Calculated properties

DFT-r2SCAN run on TaNbO5 (Pm) finished: computed band gap = 2.1 eV
SCAN run on CN2Nb2V (P-6m2) finished: computed band gap = 0.0 eV
HSEsol run on Tl2TiF6 (P-3m1) finished: computed band gap = 5.3 eV
DFT-r2SCAN run on O6Pb2SnTi (Fm-3m) finished: computed band gap = 3.1 eV
DFT-r2SCAN run on naquite (iron monosilicide) finished: computed band gap = 0.3 eV [lab value: band gap = 0.06 eV (electrical transport)]
HSE06@PBE run on Ga3InO6 (Cm), biaxial ε_∥ = -0.5%, (010) plane finished: computed band gap = 3.2 eV [lab value: In0.5Ga1.5O3 (alloy, monoclinic beta-Ga2O3 type (dominant), C2/m): band gap = 4.55 eV (film)]
HSE06@PBE run on Ag2GeMgTe4 (I-4) (remark: doubtful: the step to a band edge, which was taken from another method's bands, may not hold here) finished: computed band gap = 1.0 eV
PBE+SOC run on Ce3Ga (Pm-3m), pressure: 1 GPa finished: computed band gap = 0.0 eV